Calculated properties

barium titanium oxide (BaTiO3) in Pm-3m, cubic, on the lattice of SrTiO3
functional: vdW-DF-cx
remark: without LO-TO splitting
top zone-centre optical mode: 523 cm^-1
experiment: unstrained BaTiO3 (P4mm): highest zone-centre phonon 519 cm⁻¹ (polycrystal, Raman)

Ba2ZrNbO6 in Fm-3m
functional: PBE
remark: without LO-TO splitting
top zone-centre optical mode: 719 cm^-1

magnesium cadmium zinc oxide (Mg2CdZnO4) in P4/mmm, tetragonal, +3% biaxial strain in the (001) plane, other dimensions held
functional: PBEsol
remark: without LO-TO splitting
top zone-centre optical mode: 545 cm^-1

platinum nickel germanide (PtNi3Ge4) in P2_1/m, monoclinic
functional: MACE-MPA-0 (machine-learned potential)
remark: without LO-TO splitting
top zone-centre optical mode: 263 cm^-1

Ge3C in P3m1, trigonal
functional: PBEsol
remark: without LO-TO splitting
top zone-centre optical mode: 617 cm^-1

orthorhombic SiSe2, -1.5% biaxial strain in the (001) plane
functional: r2SCAN+D3(BJ)
remark: without LO-TO splitting
top zone-centre optical mode: 507 cm^-1
experiment: unstrained SiSe2 (bulk chain structure of edge-sharing tetrahedra, Ibam): highest zone-centre phonon 515 cm⁻¹ (Raman)

Ga2PCl in R-3m
functional: PET-OMat-S (machine-learned potential)
remark: without LO-TO splitting
top zone-centre optical mode: 239 cm^-1

Ag5CuBi2 in Pmm2
functional: MACE-MPA-0 (machine-learned potential)
remark: without LO-TO splitting
top zone-centre optical mode: 133 cm^-1

sodium calcium selenide (Na2CaSe2) in Ibam, orthorhombic
functional: PBEsol
remark: without LO-TO splitting
top zone-centre optical mode: 271 cm^-1

GeZrO3 in Amm2, orthorhombic
functional: LDA
remark: without LO-TO splitting
top zone-centre optical mode: 649 cm^-1

Si in C2/m, monoclinic, +3.6% uniaxial strain along [100], other dimensions held
functional: Tersoff (force field)
remark: without LO-TO splitting
top zone-centre optical mode: 592 cm^-1
experiment: unstrained Si (diamond cubic, Fd-3m): highest zone-centre phonon 520 cm⁻¹ (single crystal, micro-Raman)

BAl3P2As2 in Pmm2, orthorhombic
functional: PBE
remark: without LO-TO splitting
top zone-centre optical mode: 591 cm^-1